When cubic InNb6Ta in No. 200 is calculated with SevenNet-0 (machine-learned potential), the min. optical phonon freq. at Γ (imag. as negative) is 90.16 1/cm.

When hexagonal GaNi6Nb in No. 187 is calculated with DFT (r2SCAN), the lattice parameter a is 5.080 Å, the c is 4.135 Å, the calculated density is 9.251 g cm⁻³ and the avg. NN distance r_NN is 2.490 Å.

When rhombohedral AlGa3N3As in No. 160 is calculated with DFT (PBEsol), the ΔE_f is -0.39 eV/atom.

In experiments on SnSSe (alloy, P-3m1), the band gap is 1.59 eV (nanostructure, diffuse reflectance). We ran hybrid DFT (HSE06) on monoclinic SnSSe in No. 11 and found that its computed energy band gap is 1.45 eV.

When Rh7In in Fm-3m is calculated with DFT (PBEsol), the Poisson's ratio (Voigt–Reuss–Hill average) is 0.276, the speed of sound (longitudinal, polycrystalline) is 6.004 km/s, the S-wave velocity of the polycrystalline material is 3.342 km/s and the Θ_D (elastic) is 458.5 K.

We ran DFT (r2SCAN) on rhombohedral MoVF6 in No. 148 and found that its magnetic moment is 0.62 Bohr magnetons per atom.

When rhombohedral Zn3NiSc2 in No. 166 is calculated with PBEsol+DMFT, the long-time d-shell moment in the paramagnet (maximum over sites) is 0.055 Bohr magnetons, the largest unscreened (instantaneous) d-shell local moment is 0.971 Bohr magnetons and the mass enhancement m*/m is 1.067.

When triclinic AlInLi2SeS3 in No. 1 (-0.8% biaxial strain in the (001) plane) is calculated with PET-MAD-S 1.6 (machine-learned potential), the min. optical phonon freq. at Γ (imag. as negative) is 91.79 1/cm.